Calculated properties

Q: What does DFT-PBEsol give for GaAl3As2Sb2 (P3m1, trigonal)?
A: The volume is 25.9 Å³/atom.

Task: estimate the PET-OMAD-S (machine-learned potential) result for beta-beryllium oxide.
Answer: volume 7.1 Å³/atom
When it is measured, the volume is 6.97 Å³/atom (diffraction).

Q: What does vdW-DF2 give for zinc-blende CdTe (F-43m) (+2% biaxial strain in the (111) plane)?
A: The volume is 40.4 Å³/atom.
When unstrained CdTe (F-43m) is measured, the volume is 34.01 Å³/atom (diffraction).

Q: What does PET-MAD-S 1.6 (machine-learned potential) give for Ba2Zn (I4/mcm, tetragonal)?
A: The volume is 43.4 Å³/atom.

Task: estimate the DFT-r2SCAN result for molybdenum(III) oxide (R-3c, rhombohedral) (+1.5% axial strain in the [11-20] direction).
Answer: volume 10.5 Å³/atom

Q: What does SCAN give for Li2TlI3 (P-4m2, tetragonal) (pressurized to 1 GPa)?
A: The volume is 32.8 Å³/atom.

Task: estimate the DFT-r2SCAN result for AgAlSeTe (I212121).
Answer: volume 27.6 Å³/atom

Task: estimate the DFT-r2SCAN result for Si2CGe (I-42d, tetragonal) (-2.25% biaxial strain parallel to (001)).
Answer: volume 14.5 Å³/atom

Task: estimate the r2SCAN+SOC result for AuMg4 (I4/mmm, tetragonal).
Answer: volume 20.4 Å³/atom

Task: estimate the GFN1-xTB (tight binding) result for Ag5BrI4 (I4/mmm, tetragonal).
Answer: volume 28.2 Å³/atom

Q: What does mBEEF give for CoAgSn4 (P4/mmm, tetragonal)?
A: The volume is 21.9 Å³/atom.

Task: estimate the DFT-r2SCAN result for CsCl-type PdAl.
Answer: volume 14.2 Å³/atom

Task: estimate the DFT-HSE06 result for YRh (P63/mmc, hexagonal).
Answer: volume 21.9 Å³/atom
Measurements on YRh (Pm-3m) find a volume of 19.77 Å³/atom (diffraction).

Task: estimate the MS1 result for BaPbF2Br2 (P4mm).
Answer: volume 24.3 Å³/atom

Task: estimate the PET-OMat-S (machine-learned potential) result for Ta5Au (P2/m, monoclinic).
Answer: volume 18.1 Å³/atom

Task: estimate the DFT-HSE06 result for Ta5W (P-1, triclinic).
Answer: volume 17.7 Å³/atom

Q: What does DFT-PBEsol give for V3Mo3Ni2 (R32, rhombohedral)?
A: The volume is 13.2 Å³/atom.

Task: estimate the PET-OMAD-S+D3(BJ) (machine-learned potential) result for silica (Ima2, orthorhombic).
Answer: volume 17.6 Å³/atom
When SiO2 (P3121) is measured, the volume is 12.58 Å³/atom (diffraction).

Task: estimate the DFT-PBEsol result for Cs2SnCl2I2 (I4/mmm, tetragonal) (+0.8% biaxial strain parallel to (100)).
Answer: volume 41.7 Å³/atom

Q: What does r2SCAN+SOC give for LuCoIrGe2 (I-4m2, tetragonal) (+0.75% biaxial strain parallel to (001))?
A: The volume is 16.3 Å³/atom.

Task: estimate the N12 result for Ba2CN2Cl2 (C2/m, monoclinic).
Answer: volume 24.4 Å³/atom

Task: estimate the DFT-PBEsol result for HfVSn (I4/mmm).
Answer: volume 18.7 Å³/atom

Task: estimate the DFT-PBEsol result for KLi2SbSe4 (I-42m, tetragonal).
Answer: volume 26.6 Å³/atom

Task: estimate the DFT-HSE06 result for Cd3HgTe4 (R3m, rhombohedral).
Answer: volume 35.3 Å³/atom

Q: What does DFT-HSE06 give for Ba2AgCuBi2 (P-6m2, hexagonal)?
A: The volume is 32.5 Å³/atom.

Q: What does DFT (LDA) give for B4PAs2Sb (Pmm2, orthorhombic)?
A: The volume is 13.8 Å³/atom.

Q: What does DFT-PBEsol give for Mg3CdO4 (Cmmm)?
A: The volume is 10.4 Å³/atom.

Q: What does DFT-r2SCAN give for WAlS4 (Cmmm, orthorhombic)?
A: The volume is 19.0 Å³/atom.

Q: What does DFT-PBEsol give for TaMo5 (P2/m, monoclinic) (remark: doubtful: it relaxed to a cell whose proportions differ from the given one's by over 8%)?
A: The volume is 15.7 Å³/atom.

Q: What does rSCAN give for ZrAuCuIn (F-43m)?
A: The volume is 18.0 Å³/atom.

Q: What does DFT-PBEsol give for Ti2CuIn (P4/mmm, tetragonal)?
A: The volume is 16.0 Å³/atom.

Q: What does DFT (LDA) give for Ba2LaS3 (P-3m1, trigonal)?
A: The volume is 28.1 Å³/atom.